rhombohedral SrSn4P6O24 (space group R-3, no. 148) was studied in r2SCAN, where its frequency-pressure slope of the highest phonon mode equals 5.3 cm-1/GPa, its mode Grüneisen parameter γ of the highest optical phonon equals 0.28, its lowest mode Grüneisen constant from 50 cm-1 upwards equals -1.6 and its elastic bulk modulus equals 65 GPa. Within r2SCAN, perovskite GaYO3 (space group Pnma, no. 62) is found to have a frequency-pressure slope of the highest phonon mode of 5.7 cm-1/GPa, a mode Grüneisen parameter γ of the highest optical phonon of 1.68, a lowest mode Grüneisen constant from 50 cm-1 upwards of 0.74 and an elastic bulk modulus of 201 GPa. melilite-type CuSr2Si2O7 was studied in r2SCAN, where its frequency-pressure slope of the highest phonon mode equals 6.0 cm-1/GPa, its mode Grüneisen parameter γ of the highest optical phonon equals 0.56, its lowest mode Grüneisen constant from 50 cm-1 upwards equals -2.9 and its elastic bulk modulus equals 96 GPa. orthorhombic CrBa2O4 (space group Pnma, no. 62) was studied in r²SCAN+U, where its frequency-pressure slope of the highest phonon mode equals 7.6 cm-1/GPa, its mode Grüneisen parameter γ of the highest optical phonon equals 0.65, its lowest mode Grüneisen constant from 50 cm-1 upwards equals -0.11 and its elastic bulk modulus equals 66 GPa. Within r2SCAN, α-Ti (space group P63/mmc, no. 194) is found to have a frequency-pressure slope of the highest phonon mode of 5.7 cm-1/GPa, a mode Grüneisen parameter γ of the highest optical phonon of 4.00, a lowest mode Grüneisen constant from 50 cm-1 upwards of -0.1 and an elastic bulk modulus of 117 GPa. In experiments on it, the bulk modulus is 105.1 GPa (α (hcp)). Within r2SCAN, monoclinic Sc3Se2S2 (space group C2/m, no. 12) is found to have a frequency-pressure slope of the highest phonon mode of 7.3 cm-1/GPa, a mode Grüneisen parameter γ of the highest optical phonon of 1.55, a lowest mode Grüneisen constant from 50 cm-1 upwards of 0.7 and an elastic bulk modulus of 67 GPa. Within r²SCAN+rVV10, anti-Ruddlesden-Popper Sr4P2O (space group I4/mmm) is found to have a frequency-pressure slope of the highest phonon mode of 12.4 cm-1/GPa, a mode Grüneisen parameter γ of the highest optical phonon of 1.80, a lowest mode Grüneisen constant from 50 cm-1 upwards of -0.1 and an elastic bulk modulus of 56 GPa. monoclinic Al8Mo3 (space group C2/m, no. 12) was studied in r2SCAN, where its frequency-pressure slope of the highest phonon mode equals 3.4 cm-1/GPa, its mode Grüneisen parameter γ of the highest optical phonon equals 1.22, its lowest mode Grüneisen constant from 50 cm-1 upwards equals 1.22 and its elastic bulk modulus equals 153 GPa. c-BAs was studied in r2SCAN, where its frequency-pressure slope of the highest phonon mode equals 5.0 cm-1/GPa, its mode Grüneisen parameter γ of the highest optical phonon equals 1.00, its lowest mode Grüneisen constant from 50 cm-1 upwards equals 1.0 and its elastic bulk modulus equals 141 GPa. Experiment gives BAs (F-43m) a bulk modulus of 148 GPa (zinc blende). Within r²SCAN+U, Gd2W2O7 (space group I41/a) is found to have a frequency-pressure slope of the highest phonon mode of 4.3 cm-1/GPa, a mode Grüneisen parameter γ of the highest optical phonon of 1.14, a lowest mode Grüneisen constant from 50 cm-1 upwards of 0.73 and an elastic bulk modulus of 199 GPa. hexagonal YCoC6N6 (space group P63/mmc, no. 194) was studied in r2SCAN, where its frequency-pressure slope of the highest phonon mode equals 13.3 cm-1/GPa, its mode Grüneisen parameter γ of the highest optical phonon equals 0.32, its lowest mode Grüneisen constant from 50 cm-1 upwards equals -21.2 and its elastic bulk modulus equals 55 GPa. Within r2SCAN, rhombohedral MoSc6O12 (space group R-3, no. 148) is found to have a frequency-pressure slope of the highest phonon mode of 4.5 cm-1/GPa, a mode Grüneisen parameter γ of the highest optical phonon of 0.99, a lowest mode Grüneisen constant from 50 cm-1 upwards of 0.33 and an elastic bulk modulus of 179 GPa.